Calculated properties

Ge1 Mo1 Ru1 (P-6m2) / DFT (PBEsol) / Debye characteristic temperature from elastic data 428.5 K
Bi1 S3 Sb3 Te3 (Imm2) / TM (remark: doubtful: it includes the strain energy of another functional's geometry) / ΔH_f -0.02 eV atom⁻¹
Hf1 S1 Se5 Sn2 (P3m1) / HSE06 hybrid DFT / computed E_gap 1.27 eV
Ge4 Y1 Zr2 (Immm) / PET-OMAD-S (machine-learned potential) / isotropic shear modulus μ (Hill approximation) 45.23 GPa / isotropic Young's modulus in the Voigt–Reuss–Hill (VRH) scheme 117.3 GPa / Poisson's ratio from the Hill-averaged bulk and shear moduli 0.297 / polycrystalline longitudinal elastic wave velocity v_l 4.779 km/s / polycrystalline shear wave velocity 2.569 km/s / Debye characteristic temperature from elastic data 317.5 K
Au3 Cu1 Ni2 Sn6 (P-31c) / MACE-MPA-0 (machine-learned potential) / ΔH_f -0.19 eV atom⁻¹
Au1 Pb1 Sb1 (F-43m) / HSE06 hybrid DFT / ΔH_f -0.04 eV atom⁻¹
Ba2 Ca1 S1 Se3 Sr1 (C2/m), ordered, space group C2/m, 42% unlike pairs / N12 (remark: doubtful: it includes the strain energy of another functional's geometry) / E − E(Pm ordering) 0.015 meV/atom
Sn1 Te2 (R-3m) / vdW-DF-cx / bulk elastic modulus 47 GPa
Co2 Ni3 Pd2 (R3m) / EAM (force field) / lowest zone-center optical phonon frequency (negative if imaginary) 49.64 1/cm
O2 S2 Sn1 Sr2 (C2/m) / MACE-MPA-0 (machine-learned potential) / bulk elastic modulus 54 GPa
Cu1 Sb1 Sr1 (P63/mmc) / vdW-DF3-opt1 / computed E_gap 0.00 eV
Al2 O5 Ti1 (Pnnm), at 10 gigapascals / rigid-ion Morse (force field) / mean atomic volume 11.0 Å³/atom
C7H5P (Pc), at 1 gigapascals / HSE06+D3 / first-shell C bond distance (max.) 1.424 Å / dilatation ΔV/V -9.473 %
As2 Hf1 Sb2 Zr3 (P3m1) / HSE06 hybrid DFT (remark: doubtful) / DOS near E_F (about ±0.2 eV) 0.231 states/eV per atom
Li7 Mn5 O12 (P2/m), -2% biaxial strain parallel to (100) / DFT (PBEsol) / DOS near E_F (about ±0.4 eV) 0.266 states/eV per atom / DOS spin polarization near E_F -98.04 % / largest on-site spin moment 2.159 μB / E_strain 6.536 meV/atom / direction-averaged in-plane stress σ_ip (positive for tension) -6.567 GPa
Mg1 S4 Zn3 (R3m) / HSE06 hybrid DFT / D_calc 3.517 g/cc / mean NN distance 2.357 Å / cell length a 3.872 Å / cell parameter along the c axis 38.04 Å / mean bond length between the Zn site and its 4 nearest neighbours 2.360 Å
Mg3Al2P4 (C2/c), at 6 GPa / PBE0 / computed lowest direct bandgap 2.707 eV
C6 K2 Ta1 Zr1 (Fm-3m), in the K2ZrTaO6 lattice / r2SCAN meta-GGA / DOS near E_F (about ±0.2 eV) 0.523 states/eV per atom
Cu2ZnGeS4 (Pmn21), at 12 GPa / HSE06 hybrid DFT / computed lowest direct bandgap 2.414 eV / median photon energy of the optical transitions 7.306 eV; vs expt.: Cu2ZnGeS4 (Pmn21) at ambient pressure: smallest direct gap 2.38 eV (300 K, electrolyte electroreflectance)
Al1 Fe1 Re1 Ru1 (F-43m), in the MnRuFeAl lattice / DFT-LDA / magnetization M 0.33 μB per atom
Ca2 Fe1 P2 Ru3 Si2 (Iba2) / DFT (PBEsol) / mean atomic volume 15.6 Å³/atom
HfSe2 (R-3m) / PET-OMat-S+D3(BJ) (machine-learned potential) / elastic constant C44 1.50 GPa / Poisson's ratio from the Hill-averaged bulk and shear moduli 0.293
Ti2Al3Ir3 (R-3m) / AM05 (remark: doubtful: it includes the strain energy of another functional's geometry) / ΔH_f -0.66 eV atom⁻¹
Ni3 Te4 (R-3m), at 20 gigapascals / PET-OMAD-S (machine-learned potential) / mean atomic volume 16.9 Å³/atom
Ag2 Nb1 (P6/mmm), in the NbCu2 lattice / DFT-LDA / computed E_gap 0.00 eV
Cu2 Mg1 O4 Zn1 (Pmm2), ordered, space group Pmm2, 67% unlike pairs / r2SCAN meta-GGA / DOS near E_F (about ±0.4 eV) 0.363 states/eV per atom / total energy with respect to the Pmm2 configuration with 100% unlike-atom pairs 30.92 meV/atom
InMn2Rh3 (P4/mmm), +1.6% uniaxial strain along [001] / LAK / mean atomic volume 15.9 Å³/atom
Ru3Pt2NiAl2 (P4/mmm), +3.6% shear strain between [001] and [110] / HSE06 hybrid DFT / computed E_gap 0.00 eV
Mg1 O6 Sn1 Zn4 (P3) / r2SCAN meta-GGA / hole conductivity effective mass (directional harmonic mean) 4.327 m0
Ta2MoFe (Fm-3m) / MACE-MPA-0 (machine-learned potential) / lowest zone-center optical phonon frequency (negative if imaginary) 143.4 1/cm
Cd3 Hg1 S10 Zn6 (Pm) / BLYP / computed E_gap 1.25 eV
Al2 Co1 Cu2 Ir1 (C2/m) / DFT (PBEsol) (remark: doubtful: the cells may differ in a second way, such as a distortion that only some of them made, so their differences needn't come from the stated change) / ΔH_f -0.26 eV atom⁻¹